Simulation summary

At the LDA level, a sheet of CrMoAs2I2 shows a calculated E_gap of 0.00 eV.
At the GGA-PBEsol level, In3Ga2P3SbAs [Pm] (remark: doubtful: it includes the strain energy of another functional's geometry) shows a ΔE_f of -0.17 eV atom⁻¹.
At the GGA-PBE level, monoclinic InGaAlN3 [Cm] (remark: doubtful: it includes the strain energy of another functional's geometry) shows a ΔE_f of -0.57 eV atom⁻¹.
According to GGA-PBE, Ti2NiPtSi2 [P-4m2] has a m_e* of 1.04 m_0.
At the optB88-vdW level, the (110) surface of Mo [Im-3m] (15.4 Å film) shows a work function φ of 4.80 eV. As measured, it has a work function of 4.95 eV ((110) face).
At the rSCAN level, neutral antisite Ga on the Ta sublattice in rhombohedral GaTaC2 [R3m] (28-atom cell) (remark: doubtful: the moment doesn't fit the electron count, so bands are partly filled on this k-mesh) shows a total spin moment per cell of 1.254 Bohr magnetons and a maximum spin magnetic moment on a single atom of 0.152 Bohr magnetons.
At the SevenNet-l3i5 (machine-learned potential) level, Ga substituting for Hg in HgZnSe2 [R3m] (under -1% of biaxial strain in the (0001) plane ({111} on the underlying cubic axes), 1 in 7) shows an energy of substitution of -1.20 eV.
At the optB88-vdW level, the (0 0 1) facet of orthorhombic MoPt2 [Immm] (12.4 Å film) shows a calculated E_gap of 0.00 eV.
At the rev-vdW-DF2 level, a sheet of GeBi2Te4 [R3m] (1 layer) (remark: doubtful) shows an electron affinity χ of 4.42 eV.
According to HSE06@PBE, an O substitutional on N (site 1 of 8) in monoclinic GeSi5N8 [Pm] (1 in 16) has a calculated widest gap in the density of states around E_F of 2.465 eV, a calculated HOMO-LUMO energy gap ΔE_HL of 1.306 eV, a total spin moment per cell of 1 Bohr magnetons and a maximum spin magnetic moment on a single atom of 0.223 Bohr magnetons.
At the LAK level, an Ag substitutional on Cu in L11 PtCu [R-3m] (25% Ag) shows an electronic DOS in a window of about ±0.4 eV centered on the Fermi energy of 0.441 states/eV per atom.
At the HSE06@PBE level, the (001) surface of MgTa2O6 [P42/mnm] (18.4 Å film) shows an electron affinity χ of 4.07 eV.